Simulation summary

Formula, Symmetry, Case, Method, Remark, Result, experimental value
CoAgNi2Ge4, Pm, -, DFT-PBE, -, volume 15.0 Å³ per atom, -
Cu2Ru4Ta3Ti3, P-3m1, "biaxial ε∥ = +2.4%, (0001) plane", DFT (LDA), "doubtful: the average over energy may be far from the value at the Fermi level itself, and can even change the other way", density of states within about 0.4 eV of the Fermi level 0.666 states/eV per atom, -
rock-salt SbSn, Fm-3m, -, DFT-PBEsol, -, volume 28.2 Å³ per atom, volume 28.79 Å³/atom (diffraction)
PtS2, P-3m1, -, PBE+D3(BJ), -, volume 17.2 Å³ per atom, volume 18.26 Å³/atom (diffraction)
MoCo2Al, Fm-3m, "+3% uniaxial strain along [001], other dimensions held", DFT-PBE, -, magnetic moment 0.69 μB per atom, -
Sc2AlIn3N6, P1, at 5 GPa, SevenNet-0 (machine-learned potential), -, volume 14.1 Å³ per atom, -
CSeSi2Te5, P3m1, -, rev-vdW-DF2, -, density 5.900 g/cm³; mean distance to the nearest neighbour 2.727 Å; lattice constant a 3.943 Å; lattice constant c 16.41 Å, -
BN2Sc, P3m1, -, DFT-PBEsol, -, volume 9.9 Å³ per atom, -